According to PBEsol, Al4BiP2Sb (Pmm2) has a density ρ of 4.150 g cm⁻³, a mean nearest-neighbour distance of 2.484 Å, a lattice parameter a of 4.128 Å, a unit-cell parameter b of 8.258 Å, a unit-cell edge length c of 5.876 Å and a ⟨d⟩ from the Bi site to its 4 NNs of 2.672 Å.
At the PBE level, CaO6PbZr2 (Pmm2) shows a density ρ of 5.915 g cm⁻³, a mean nearest-neighbour distance of 2.119 Å, a lattice parameter a of 4.096 Å, a unit-cell parameter b of 8.232 Å, a unit-cell edge length c of 4.378 Å and a ⟨d⟩ from the Ca site to its 12 NNs of 2.902 Å.
At the PBE level, InLaS3 (P3m1) shows a density ρ of 4.155 g cm⁻³, a mean nearest-neighbour distance of 2.726 Å, a lattice parameter a of 4.108 Å, a unit-cell edge length c of 9.568 Å and a ⟨d⟩ from the In site to its 4 NNs of 2.693 Å. In experiments on InLaS3 (orthorhombic, Pbam), the density is 4.65 g/cm³ (directly measured density).
According to PBE, LuGaAl2O6 (R3) has a density ρ of 6.363 g cm⁻³, a mean nearest-neighbour distance of 1.937 Å, a lattice parameter a of 5.081 Å, a unit-cell edge length c of 13.82 Å and a ⟨d⟩ from the Lu site to its 6 NNs of 2.244 Å.
According to PBE+D3(BJ), Bi2Te3 (R-3m) has a density ρ of 7.901 g cm⁻³, a mean nearest-neighbour distance of 3.103 Å, a lattice parameter a of 4.387 Å, a unit-cell edge length c of 30.30 Å and a ⟨d⟩ from the Bi site to its 6 NNs of 3.155 Å. Experimentally, it has a density of 7.73 g/cm³ (tetradymite) and a = 4.384, c = 30.487 Å (rhombohedral tetradymite).
At the r²SCAN level, hcp Ag (P63/mmc) shows a density ρ of 10.32 g cm⁻³, a mean nearest-neighbour distance of 2.903 Å, a lattice parameter a of 2.909 Å, a unit-cell edge length c of 4.736 Å and a minimum distance from Ag to any other atom of 2.903 Å. Measurements on it find a = 2.93, c = 4.79 Å (diffraction). Measurements on Ag (cubic close-packed, Fm-3m) find a density of 10.5 g/cm³.
According to PBE, MoGe3 (Pm-3n) has a density ρ of 7.988 g cm⁻³, a mean nearest-neighbour distance of 2.611 Å, a lattice parameter a of 5.072 Å and a ⟨d⟩ from the Mo site to its 12 NNs of 2.835 Å.
According to PBE+D3(BJ), HNaO (P4/nmm) has a density ρ of 2.136 g cm⁻³, a mean nearest-neighbour distance of 1.429 Å, a lattice parameter a of 4.440 Å, a unit-cell edge length c of 3.155 Å and a ⟨d⟩ from the Na site to its 4 NNs of 2.344 Å. In the lab, HNaO (Cmcm) shows a density of 2.03 g/cm³.